Computed values

Q: What does PET-MAD, Reuss's bound at 300 K, on a structure that the potential relaxed and DFT didn't give for Zr2InC MAX phase (space group P6_3/mmc, #194)?
A: The bulk elastic modulus is 107 GPa.
Measurements on it find a bulk modulus of 127 GPa (211 MAX phase, hexagonal, powder, high-pressure XRD in DAC).

Q: What does PBE0 give for KTaO3 (space group Pm-3m, #221)?
A: The Debye temperature θD is 625 K.
In the lab, it shows a Debye temperature of 311 K (single crystal).

Task: estimate the DFT-PBEsol result for calcite-type GaBO3.
Answer: volume 8.6 A^3/atom
As measured, it has a volume of 8.53 Å³/atom (100 K, diffraction).

Q: What does r2SCAN+rVV10 give for fcc Ca (space group Fm-3m)?
A: The a-axis length is 5.547 Å.
Measurements on it find a = 5.56 Å (α, fcc, 298 K).

Q: What does AM05 give for Mo2BC (space group Cmcm)?
A: The volume is 10.1 A^3/atom.

Q: What does r2SCAN+rVV10 give for MnNb2O6 (space group Pbcn, #60)?
A: The cohesive energy is 6.59 eV per atom.

Task: estimate the LC-ωPBE result for FeOCl (space group Pmmn) (on the r2SCAN+U+rVV10 structure).
Answer: calculated energy gap 8.10 eV
Measurements on FeOCl (Pmmn) find a band gap of 1.9 eV.

Q: What does DFT-PBEsol give for L12 FePd3 (space group Pm-3m)?
A: The volume is 14.0 A^3/atom.

Q: What does HSEsol give for K2Hg(CN)4 (space group Fd-3m, #227)?
A: The calculated energy gap is 7.47 eV.

Task: estimate the HSEsol result for filled skutterudite CaFe4Sb12.
Answer: volume 22.4 A^3/atom

Task: estimate the HSEsol result for rocksalt SrSe (remark: of the electrons alone, at long wavelengths).
Answer: refractive index 2.18 and double refraction 0.000
As measured, it has a refractive index of 2.22 (at 589 nm).

Task: estimate the GLLB-SC result for rocksalt RbBr (geometry: r2SCAN-rVV10).
Answer: calculated energy gap 8.46 eV
When it is measured, the band gap is 7.4 eV (rocksalt).

Task: estimate the revPBE result for monoclinic Cu2GeS3 (space group Cc, #9).
Answer: calculated energy gap 0.08 eV
When it is measured, the band gap is 1.65 eV (powder, 295 K, quantum-efficiency edge).

Task: estimate the AM05 result for Pt5Se4 (space group P21/c).
Answer: volume 18.3 A^3/atom
Experiment gives Pt5Se4 (P21/c) a volume of 18.35 Å³/atom (diffraction).

Task: estimate the revPBE+D3 result for cubic NiCr2O4 (remark: D3 may have made this false).
Answer: spin moment at the Ni site 1.28 Bohr magnetons and spin moment at the Cr site 2.30 Bohr magnetons
When NiCr2O4 (Fddd) is measured, the ordered moment is 1.83 μB (for Ni, 2 K, neutron powder diffraction) and the ordered moment is 1.49 μB (for Cr, 2 K, neutron powder diffraction).

Task: estimate the r2SCAN0 result for α-MoSi2 (space group I4/mmm).
Answer: volume 13.1 A^3/atom
As measured, MoSi2 (I4/mmm) has a volume of 13.42 Å³/atom (diffraction).

Task: estimate the MS2 result for In (space group I4/mmm).
Answer: a-axis length 3.190 Å and length of lattice vector c 5.017 Å
In the lab, it shows a = 3.253, c = 4.947 Å (In type, tI2, 298 K).

Task: estimate the r2SCAN, corrected for spin-orbit coupling result for PbSiO3 (space group P2/c, #13).
Answer: formation energy per atom -2.31 eV per atom
In experiments on PbSiO3 (P2/c), the formation enthalpy is -273.83 kcal/mol (alamosite).

Q: What does RPBE give for zircon-type YCrO4?
A: The formation energy per atom is -2.50 eV per atom.

Task: estimate the DFT-HSE06 result for ZnSb2O6 (space group P42/mnm).
Answer: calculated smallest direct gap 2.83 eV
Experiment gives ZnSb2O6 (P42/mnm) an optical gap of 3.38 eV (the weak onset of a forbidden direct transition, at an unstated temperature, from a Tauc plot, on a single crystal).

Q: What does MS2 give for CrSi (space group P213)?
A: The volume is 12.1 A^3/atom.
When it is measured, the volume is 12.33 Å³/atom (diffraction).

Q: What does r2SCAN0 give for AgInTe2 (space group I-42d)?
A: The calculated smallest direct gap is 1.89 eV.
In the lab, it shows a smallest direct gap of 1.12 eV (300 K, absorption).

Task: estimate the revTPSS result for NaNO2 (space group Imm2).
Answer: C33 57.0 GPa, C44 12.4 GPa and C66 10.1 GPa

Q: What does LDA, Reuss's bound, as under hydrostatic pressure give for InVO4 (space group Cmcm, #63)?
A: The bulk elastic modulus is 78 GPa.
In experiments on it, the bulk modulus is 69 GPa (CrVO4-type).